{"formula": "Sc3N2", "sg": "P-3m1", "xc": "HSE", "calculated electronic band gap [eV]": 0.00}
{"formula": "Ba2InO3F", "sg": "P4/nmm", "case": "+2% biaxial strain in the (001) plane, other dimensions held", "xc": "GW (G0W0@HSE06)", "calculated electronic band gap [eV]": 3.97, "observed": "unstrained Ba2InO3F (P4/nmm): band gap 4.28 eV (powder, diffuse reflectance)"}
{"formula": "MgZn2P2", "sg": "P-3m1", "xc": "GGA-PBEsol", "calculated electronic band gap [eV]": 0.46}
{"formula": "Cs2NaCaF6", "sg": "Fm-3m", "case": "at 6 GPa", "xc": "HSE", "calculated electronic band gap [eV]": 0.00}
{"formula": "wurtzite AlN", "sg": "P63mc", "xc": "evGW0@r²SCAN", "calculated electronic band gap [eV]": 6.23, "observed": "band gap 6.2 eV (2H, direct)"}
{"formula": "Hf3SSe5", "sg": "P31m", "xc": "rVV10", "calculated electronic band gap [eV]": 0.51}
{"formula": "SnBe2GeP4", "sg": "I-4", "case": "-1.5% biaxial strain parallel to (001)", "xc": "HSE", "calculated electronic band gap [eV]": 1.54}
{"formula": "Sn8AuAg", "sg": "C222", "case": "-1% biaxial strain parallel to (100)", "xc": "HSE", "calculated electronic band gap [eV]": 0.00}
{"formula": "Co2ScB2", "sg": "Fddd", "xc": "HSE12s", "calculated electronic band gap [eV]": 0.00}
{"formula": "NaCsO", "sg": "P4/nmm", "xc": "TM", "remark": "doubtful: it relaxed to a cell whose proportions differ from the given one's by over 8%", "calculated electronic band gap [eV]": 2.31}
{"formula": "Mg3BN3", "sg": "P4/mmm", "case": "at 16 GPa", "xc": "HSE", "calculated electronic band gap [eV]": 1.28}
{"formula": "TlCs4Br5", "sg": "I4", "case": "+1% biaxial (001) strain at constant perpendicular cell length", "xc": "DD-r²SCANH+SOC", "calculated electronic band gap [eV]": 6.10}
{"formula": "Ga3Co4Mn", "sg": "R-3m", "xc": "SCAN+rVV10", "calculated electronic band gap [eV]": 0.00}
{"formula": "CuPtLa2N", "sg": "P4/mmm", "xc": "GGA-PBEsol", "calculated electronic band gap [eV]": 0.00}
{"formula": "SrB2SiS6", "sg": "P1", "case": "at the lattice parameters of BaB2SiS6", "xc": "r²SCAN", "calculated electronic band gap [eV]": 3.26}
{"formula": "Al3In2As3P2", "sg": "R3m", "case": "pressurized to 1.5 GPa", "xc": "HSE", "calculated electronic band gap [eV]": 2.11}